Computed values

InAl2SbAs2 (space group Immm, orthorhombic) by r2SCAN-L -> calculated energy gap 0.0 eV
YAuZnAl2 (space group I4mm, tetragonal), using the YCuZnAl2 cell parameters by HSE06 -> calculated energy gap 0.0 eV
VPt (space group Cmmm, orthorhombic) by WC -> calculated energy gap 0.0 eV
AuPd3In2 (space group Amm2, orthorhombic) by LDA -> calculated energy gap 0.0 eV
ZrPtSe2Te2 (space group C2/m, monoclinic) by HSE06 -> calculated energy gap 0.0 eV
V5Ru (space group Cmmm), -0.75% biaxial strain in the (100) plane by HISS+SOC -> calculated energy gap 0.0 eV
Ba2AsI (space group R-3m, rhombohedral) by r2SCAN0 -> calculated energy gap 2.7 eV
VNbAs2P2 (space group Cm) by AM05 -> calculated energy gap 0.0 eV
Mg4ZnSe5 (space group I-4m2, tetragonal) by PBEsol -> calculated energy gap 2.1 eV
TaMo3 (space group Fm-3m) by rev-vdW-DF2 -> calculated energy gap 0.0 eV
β-gallium(III) selenide (space group Cc, monoclinic), (010) in-plane biaxial strain of +4.5%, no out-of-plane cell relaxation by r²SCAN -> calculated energy gap 1.4 eV; vs observed: unstrained Ga2Se3 (Cc): band gap 2.28 eV (optical absorption edge)
Ba2IrZnO6 (space group Fm-3m, cubic), under biaxial strain of +1% in the (001) plane by PBEsol (remark: not the ground state) -> calculated energy gap 0.0 eV
SrZrAg2 (space group P4/mmm, tetragonal) by vdW-DF2 -> calculated energy gap 0.0 eV
MgGaAlSeSTe2 (space group P1), +1.5% biaxial strain in the (010) plane by GW (G₀W₀@r2SCAN) -> calculated energy gap 3.1 eV
NaLi2Sb (space group Fm-3m) by HSE12 -> calculated energy gap 1.4 eV
Mg2BN2Br (space group C2/c), at 4 GPa by B3LYP -> calculated energy gap 5.3 eV
Cs4AgI3 (space group Cmmm, orthorhombic) by HSE06 -> calculated energy gap 2.6 eV
In4NAs3 (space group Amm2, orthorhombic) by v2-sregTM -> calculated energy gap 0.0 eV
Ga3AlP3Sb (space group Cm) by HSE06 -> calculated energy gap 1.3 eV
Na3YP2O8 (space group C2/m) by BLYP -> calculated energy gap 5.0 eV
CsNaCl2 (space group P4/nmm) by PBEsol0 -> calculated energy gap 6.6 eV
IrPd3 (space group I4/mmm) by LDA+SOC -> calculated energy gap 0.0 eV
V3Zn4 (space group P6/mmm, hexagonal) by PBEsol -> calculated energy gap 0.0 eV
TaPt (space group P4/mmm, tetragonal) by HSEsol -> calculated energy gap 0.0 eV; vs observed: TaPt (phase not stated): band gap 0 eV (a metal, no gap)
In4PAs3 (space group C2/m, monoclinic) by HSE06 -> calculated energy gap 0.0 eV
HfSn3S3Se5 (space group P3m1), +1.5% uniaxial strain along [11-20], other dimensions held by rVV10 -> calculated energy gap 0.4 eV
Mg3Cd2ZnS6 (space group P-4m2, tetragonal) by PBEsol -> calculated energy gap 2.2 eV
In3GaP3As (space group Amm2, orthorhombic) by GW (G₀W₀@r2SCAN) -> calculated energy gap 1.2 eV
La2CoNiO6 (space group R-3, rhombohedral) by HSE06 -> calculated energy gap 1.1 eV
magnesium telluride (space group F-43m, cubic) by HSE06 -> calculated energy gap 3.3 eV; vs observed: band gap 3.6 eV
Zn2BN2Cl (space group C2/c) by PBEsol0 -> calculated energy gap 4.6 eV
MgB2SeS3 (space group Cm, monoclinic), under biaxial strain of +0.75% in the (100) plane by DD-r2SCANH -> calculated energy gap 3.4 eV